Computed values

Task: estimate the AM05 result for Ca2La4CoNi3 (Cm).
Answer: atomic volume 25.4 A^3/atom

Q: What does r2SCAN+D3(BJ) give for Mg3CdO4 (Pmmm) (+0.75% uniaxial strain along [100])?
A: The atomic volume is 10.3 A^3/atom.

Q: What does r2SCAN+SOC give for HfNb$_{2}$C$_{2}$ (Immm)?
A: The atomic volume is 13.9 A^3/atom.

Task: estimate the LDA result for VGa (Cmmm).
Answer: atomic volume 13.2 A^3/atom

Q: What does PET-OMAD-S (machine-learned potential) give for Al$_{4}$NP$_{3}$ (Amm2) (+0.75% biaxial strain in the (001) plane)?
A: The atomic volume is 17.6 A^3/atom.

Task: estimate the mBEEF result for SnGe (F$\bar{4}$3m).
Answer: atomic volume 28.8 A^3/atom

Task: estimate the r²SCAN result for Ti2Si3C5 (R3m).
Answer: atomic volume 11.4 A^3/atom

Task: estimate the GGA-PBEsol result for B$_{2}$NP (Pmn2$_{1}$) (-0.75% uniaxial strain along [010]).
Answer: atomic volume 8.5 A^3/atom

Q: What does GGA-PBEsol give for Cs$_{2}$H$_{4}$AsP (Imm2)?
A: The atomic volume is 21.4 A^3/atom.

Q: What does Stillinger-Weber (force field) give for Hg$_{2}$SeTe (P3m1) (at 0.5 GPa)?
A: The atomic volume is 30.5 A^3/atom.

Task: estimate the HSE12+SOC result for purple plague (AuAl2) (Fm-3m).
Answer: atomic volume 18.0 A^3/atom
Experiment gives it a volume of 18.00 Å³/atom (diffraction).

Task: estimate the GGA-PBEsol result for Ga$_{5}$P$_{2}$As$_{3}$ (C2).
Answer: atomic volume 21.6 A^3/atom

Q: What does r²SCAN give for CsLiCdO2 (C2/m)?
A: The atomic volume is 17.4 A^3/atom.

Q: What does GGA-PBEsol give for MgCdSe$_{2}$ (P$\bar{4}$m2) (-3.6% biaxial strain in the (001) plane)?
A: The atomic volume is 26.5 A^3/atom.

Task: estimate the r²SCAN result for BaSi$_{6}$N$_{8}$O (Imm2).
Answer: atomic volume 11.9 A^3/atom

Q: What does HSE give for Cd$_{2}$ZnSeTe$_{2}$ (Cmc2$_{1}$)?
A: The atomic volume is 30.8 A^3/atom.

Task: estimate the optPBE-vdW result for Ta$_{2}$W$_{4}$Nb (R$\bar{3}$m).
Answer: atomic volume 17.0 A^3/atom

Q: What does vdW-DF3-opt1 give for LaAgIn$_{5}$ (P4/mmm)?
A: The atomic volume is 25.2 A^3/atom.

Q: What does r²SCAN give for BiSeO (I4/mmm)?
A: The atomic volume is 20.7 A^3/atom.

Q: What does r²SCAN give for Be$_{2}$CdHgS$_{4}$ (I$\bar{4}$)?
A: The atomic volume is 19.1 A^3/atom.

Q: What does BEEF-vdW give for VPtGe (P2$_{1}$/m)?
A: The atomic volume is 14.9 A^3/atom.

Task: estimate the r2SCAN+rVV10 result for KHO (Cmc21).
Answer: atomic volume 13.2 A^3/atom
In experiments on KHO (P21/c), the volume is 14.04 Å³/atom (diffraction).

Q: What does r2SCAN+SOC give for WRu (P42/mmc)?
A: The atomic volume is 15.1 A^3/atom.

Task: estimate the r2SCAN+SOC result for LaPdGaN (P4/nmm).
Answer: atomic volume 17.6 A^3/atom

Q: What does HISS give for Pd$_{5}$Pb (C2/m)?
A: The atomic volume is 16.0 A^3/atom.

Q: What does r²SCAN give for bronze-phase TiO$_{2}$ (+1% uniaxial strain along [001])?
A: The atomic volume is 11.9 A^3/atom.
In experiments on unstrained TiO2 (P42/mnm), the volume is 10.38 Å³/atom (diffraction).

Q: What does rVV10 give for SnMoS4 (Cm) (+1.5% biaxial strain in the (100) plane)?
A: The atomic volume is 21.8 A^3/atom.

Q: What does PET-OMat-S (machine-learned potential) give for Hf2P2TeSe (Imm2)?
A: The atomic volume is 20.2 A^3/atom.

Task: estimate the GGA-PBEsol result for Mn$_{3}$FeNi$_{2}$ (P4/mmm) (-3% biaxial strain in the (110) plane).
Answer: atomic volume 11.0 A^3/atom

Task: estimate the HSE result for Co3Al2Ge2 (Immm) (-0.5% biaxial strain in the (100) plane).
Answer: atomic volume 12.4 A^3/atom

Task: estimate the HSE result for KAgSe (P4/nmm).
Answer: atomic volume 26.5 A^3/atom
As measured, it has a volume of 25.84 Å³/atom (diffraction).

Task: estimate the PET-OMat-S (machine-learned potential) result for rhombohedral PrNiO$_{3}$.
Answer: atomic volume 11.5 A^3/atom
When PrNiO3 (Pnma) is measured, the volume is 11.11 Å³/atom (diffraction).